We ran a learned potential, on a structure that the potential relaxed and DFT didn't on La<sub>3</sub>Ge<sub>2</sub>S<sub>3</sub> in I4/mmm and found that its equilibrium volume V<sub>0</sub> from ML force field relaxation only (no DFT relaxation) is 24.71 Å^3/atom, its E<sub>f</sub> (MLIP energy and geometry, not DFT-relaxed) is -1.813 eV per atom and its machine-learned force field energy above the hull of competing phases (MLFF-optimised geometry, not optimised by DFT) is 36 meV per atom.
We ran r2SCAN+rVV10 on GaAgCs₂F₆ in R3̄m and found that its ω<sub>max</sub>(Γ) without LO-TO splitting is 564 cm-1, its strongest Raman mode frequency is 564 cm-1, its Raman efficiency of the most intense line above 50 cm⁻¹ is 19.9 10⁻⁹ per cm and steradian, its Raman efficiency summed over all non-longitudinal modes above 50 cm⁻¹ is 44.1 10⁻⁹ per cm and steradian and its fraction of the total integrated Raman intensity in the strongest peak is 45 %.
In the lab, RbNbO3 (P-1) shows a volume of 17.24 Å³/atom (diffraction). When rubidium niobate in Pbcm is calculated with r2SCAN, the atomic volume is 18 Å^3/atom.
We ran phonons at Γ and the response to a field (r2SCAN) on BaPb<sub>3</sub>Ti<sub>4</sub>O<sub>12</sub> in I4mm (temperature: 300, bands: hse06, carriers: holes, doping: 19) and found that its static permittivity entered in the AMSET transport calculation is 50.2 and its effective polar optical phonon energy ħω_po is 61 meV.
We ran r2SCAN on RuSi<sub>4</sub> in R-3m and found that its formation energy from the elements is 0.0 eV per atom.
We ran r2SCAN+rVV10, averaged at 300 K on Zr2RhIrBi2 in P-4m2 and found that its direction-averaged hole mass is 0.56 m0.
We ran r2SCAN+D4 on CdSbS<sub>2</sub>Br in C2/m and found that its net magnetic moment μ is 0.0 μ_B/atom.
We ran r2SCAN on CuZnInF6 in R3 and found that its atomic volume is 13 Å^3/atom.
We ran Boltzmann equation in PET-MAD, on a structure that the potential relaxed and DFT didn't on LiMgSbO<sub>4</sub> in Imma (temperature: 300) and found that its relative coherence contribution to the lattice thermal conductivity at 300 K (BTE, machine-learned potential) is 3 %, its proportion of heat-carrying phonon scattering due to 4-phonon interactions at 300 K (Peierls-Boltzmann equation, machine-learning force field) is 3 % and its thermal-conductivity-weighted median phonon mean free path at 300 K from the BTE with a machine-learning interatomic potential is 42.5 nm.
When CdGaSbSe in R3m is calculated with r2SCAN, the r2SCAN high-frequency relative permittivity is 10.15.
We ran r2SCAN on Al<sub>6</sub>SiP in Fm-3m and found that its D<sub>calc</sub> is 2.96 g/cm3, its E<sub>hull</sub> (compound itself excluded from the hull) is 363 meV per atom, its cohesion energy is 3.52 eV per atom and its DOS at E<sub>F</sub> is 0.42 per eV per atom.
When CsIr<sub>2</sub>As<sub>2</sub> in I4/mmm is calculated with PBEsol, the line resistivity at 8 nm linewidth and 300 K (square cross-section) is 44.7 μΩ cm.
We ran PBEsol on CaF in P4/nmm and found that its electrical resistivity at 300 K is 7 μΩ cm.
When Ba<sub>2</sub>OS in R-3m is calculated with HSE06, the computed E<sub>g</sub> is 3.0 eV.
When LiAlSiS<sub>4</sub> in P222 is calculated with evGW0 from r2SCAN, the evGW0 direct band gap is 5.53 eV.
When Li<sub>3</sub>Pd<sub>2</sub>Br<sub>7</sub> in P-1 is calculated with HSE06, the computed E<sub>g</sub> is 1.7 eV.
When CsI<sub>2</sub>F in P4/mmm is calculated with G0W0 with spin-orbit coupling, the computed E<sub>g</sub> is 3.1 eV.
When Na<sub>4</sub>H(OH)<sub>3</sub> in P1 is calculated with r2SCAN+rVV10, the net magnetic moment μ is 0.0 μ_B/atom.
We ran r2SCAN on NaAcS<sub>2</sub> in P3m1 and found that its formation energy from the elements is -2.1 eV per atom.
We ran r2SCAN on K<sub>2</sub>ZnSnSe<sub>4</sub> in I-42m and found that its optical permittivity ε<sub>opt</sub> is 5.27, its lowest optical phonon frequency at Γ is 75 cm-1 and its highest zone-centre phonon wavenumber with the longitudinal-optical (LO) correction is 261 cm-1.
When Li3YF6 in Pmn21 is calculated with r2SCAN, at 0 K, by one route, the P<sub>s</sub> is 53.0 μC cm⁻².
When γ-MoC in P-6m2 is calculated with r2SCAN, the atomic volume is 10 Å^3/atom.
We ran r2SCAN+rVV10 on Li<sub>2</sub>ZnIn in F-43m and found that its atomic volume is 16 Å^3/atom.
We ran r2SCAN, from the optical spectrum on PtInGa in P4/nmm and found that its Drude plasma frequency is 7.58 eV.